Computed values

- Cd3Zn3As4 (space group P-42m): PBE (remark: doubtful) mean density of states in a window of roughly ±0.2 eV centred on EF 0.208 states/eV per atom
- TeSe3 (space group Fmmm): LAK mean density of states in a window of roughly ±0.4 eV centred on EF 0.445 states/eV per atom
- YNbO4 (space group P2/c), +1.5% biaxial strain in the (010) plane: HSE06@PBE calculated Eg (direct) 5.707 eV; vs experiment: unstrained YNbO4 (C2/c): band gap 4.1 eV
- VO2 (space group Fm-3m): PBE enthalpy of formation -1.98 eV atom⁻¹; vs experiment: V2O4 (P21/c): formation enthalpy -342 kcal/mol (298 K)
- MnFe2Pd4Pt5 (space group Pmm2), on the lattice of MnFe2Pd4Ni5: TPSS net magnetization 1.05 μ_B/atom
- MoWS3Te (space group Imm2): PBE+D3(BJ) cell volume per atom 19.2 Å³ per atom
- Al3In3Ni4 (space group P2/m): MACE-MPA-0 (machine-learned potential) K0 104 GPa
- AuBr, ultrathin sheet, in-plane strain: +2%, biaxial: PBE0@PBE IP 6.42 eV
- BiRuSr2O6 (space group P4/mmm): PBE mean density of states in a window of roughly ±0.2 eV centred on EF 0.324 states/eV per atom, spin polarization ratio near the Fermi energy -65.82 %, maximum local spin moment 1.099 Bohr magnetons
- diamond-cubic Ge (space group Fd-3m): PBE cell length a 5.759 Å, crystallographic density Dx 5.053 g cm⁻³, mean nearest-neighbor separation 2.494 Å; vs experiment: a = 5.657 Å (diamond cubic (cF8-C), secondary phase in Er-Li-Ge alloy, powder X-ray diffraction), density 5.32 g/cm³ (α)
- CuAgS (space group Cmcm): PET-OMat-S (machine-learned potential) cell volume per atom 18.9 Å³ per atom; vs experiment: volume 18.00 Å³/atom (diffraction)
- Sc4InN5 (space group Immm): MACE-MPA-0+D3(BJ) (machine-learned potential) cell volume per atom 11.4 Å³ per atom
- Ni7Hf4Ge6 (space group Im-3m), [001] axis strained uniaxially by +0.8%: r2SCAN crystallographic density Dx 10.73 g cm⁻³, mean nearest-neighbor separation 2.514 Å, distance from germanium to the closest atom in its first coordination shell 2.432 Å, distance from Ge to its farthest first-shell neighbor 2.493 Å, mean lateral strain ε_lat -0.271 %
- V2SnS6, ultrathin sheet, using the SnPt2S6 cell parameters: r2SCAN work function Φ 6.36 eV
- LiCsH2O2 (space group Pm): PBEsol crystallographic density Dx 3.178 g cm⁻³, mean nearest-neighbor separation 1.450 Å, cell length a 4.773 Å, lattice parameter b 3.697 Å, cell length c 5.157 Å, β angle of the conventional unit cell 93.20 °
- Hg3Zn2S3Se2 (space group Cm): Stillinger-Weber (force field) (remark: without LO-TO splitting) ω_max(Γ) 426 1/cm
- V3MnF14 (space group C2/m): PBE+U cell volume per atom 16.1 Å³ per atom
- WMoS4 (space group P-6m2), +1.5% uniaxial strain along [0001]: LDA lowest optical phonon frequency at Γ (imaginary shown as negative) 28.94 1/cm
- Fe2Co (space group Cmmm): MACE-MPA-0 (machine-learned potential) cell volume per atom 11.7 Å³ per atom
- GaSe, ultrathin sheet, in-plane strain: -0.8%, biaxial: PBE EA 3.83 eV
- Ag2PdSn (space group Pm), +1% biaxial strain in the (001) plane: SevenNet-l3i5 (machine-learned potential) E_strained − E_unstrained 1.144 meV/atom, ⟨σ∥⟩ (tension positive) 0.999 GPa
- Mo5B2Si (T2), (001) in-plane biaxial strain of +2.4%: MACE-MPA-0 (machine-learned potential) E_strained − E_unstrained 20.79 meV/atom, ⟨σ∥⟩ (tension positive) 10.41 GPa
- Ti2Te3 (space group P-31c), +1.6% uniaxial strain along [0001]: r2SCAN mean density of states in a window of roughly ±0.4 eV centred on EF 0.754 states/eV per atom, E_strained − E_unstrained 1.285 meV/atom, axial stress under uniaxial loading (tensile positive) 1.102 GPa
- hcp Co (space group P63/mmc): PBEsol cell volume per atom 10.3 Å³ per atom; vs experiment: volume 11.08 Å³/atom (diffraction)